Computed values

According to r2SCAN meta-GGA, a random alloy of Ti2Al0.5Sn0.5C in P63/mmc has an atomic volume of 14 Å³ per atom.

At the r2SCAN meta-GGA level, Hf6C5O in C2/m shows an atomic volume of 12 Å³ per atom.

According to r²SCAN+U, cubic BaSrBiFeO₆ in F4̄3m, #216 has an atomic volume of 14 Å³ per atom.

At the r²SCAN+rVV10 level, a random alloy of W0.75Zr0.25S2 in R3m shows an atomic volume of 19 Å³ per atom.

According to r²SCAN+U, a random alloy of V1.5Rh0.5O3 in C2/c has an atomic volume of 10 Å³ per atom.

According to r²SCAN+rVV10, NbTeSe in P3m1 has an atomic volume of 24 Å³ per atom.

According to r2SCAN meta-GGA, a random substitutional alloy of LaCu₀.₇₅Pt₀.₂₅Ge₂ in Cmcm, #63 has an atomic volume of 20 Å³ per atom.

At the r²SCAN+rVV10 level, a random substitutional alloy of Pb₀.₆₃₃Zn₀.₃₆₇Te in Fm3̄m, #225 (remark: The cell didn't keep the structure that is given, since its atoms moved up to 1.5 Å from their sites, so its values are those of a distorted form) shows an atomic volume of 33 Å³ per atom.

At the r2SCAN meta-GGA level, a random substitutional alloy of Au₀.₂₃₈Pt₀.₇₆₂Al₂ in Fm3̄m, #225 shows an atomic volume of 17 Å³ per atom.

At the r2SCAN meta-GGA level, rhombohedral Zr₃NbC₄ in R3̄m, #166 shows an atomic volume of 13 Å³ per atom.

At the r2SCAN meta-GGA level, a random substitutional alloy of Cu₀.₄₉₂Au₀.₅₀₈ in Fm3̄m, #225 shows an atomic volume of 15 Å³ per atom.

According to r2SCAN meta-GGA, a random substitutional alloy of Nb₀.₅Al₀.₅B₂ in P6/mmm, #191 has an atomic volume of 9 Å³ per atom.

According to r2SCAN meta-GGA, a random substitutional alloy of Ti₃Al₀.₅In₀.₅C in Pm3̄m, #221 has an atomic volume of 15 Å³ per atom.

In experiments on Ca3SiO5 (R3m), the volume is 13.10 Å³/atom (diffraction). At the r2SCAN meta-GGA level, rhombohedral Ca₃SiO₅ shows an atomic volume of 14 Å³ per atom.

Experiment gives BaSiF6 (R-3m) a volume of 13.08 Å³/atom (diffraction). According to r2SCAN meta-GGA, rhombohedral BaSiF₆ in R3̄m, #166 has an atomic volume of 13 Å³ per atom.

According to r2SCAN meta-GGA, a random alloy of CuGa0.875B0.125Se2 in I-42d has an atomic volume of 21 Å³ per atom.

At the r²SCAN+rVV10 level, a random substitutional alloy of Cd₀.₉₃₈Ag₀.₀₆₂S in P6₃mc, #186 shows an atomic volume of 25 Å³ per atom.

Measurements on CrP (Pnma) find a volume of 12.47 Å³/atom (diffraction). At the r2SCAN meta-GGA level, orthorhombic CrP in Pnma, #62 shows an atomic volume of 14 Å³ per atom.

According to r²SCAN+U, a random alloy of V0.5Ge0.5O2 in P42/mnm has an atomic volume of 10 Å³ per atom.

According to r²SCAN+rVV10, a random alloy of Zr0.762Ti0.238Te2 in P-3m1 has an atomic volume of 30 Å³ per atom.

According to r²SCAN+rVV10, rhombohedral PaOSeCl in R3m, #160 has an atomic volume of 22 Å³ per atom.

At the r²SCAN+rVV10 level, monoclinic SnGe₂As₃ in C2/m, #12 shows an atomic volume of 25 Å³ per atom.

According to r2SCAN meta-GGA, a random substitutional alloy of MnAlGa (Ga content 50%) in P4/mmm, #123 has an atomic volume of 14 Å³ per atom.

At the r²SCAN+rVV10 level, Ce2SeCl2F2 in R-3m shows an atomic volume of 22 Å³ per atom.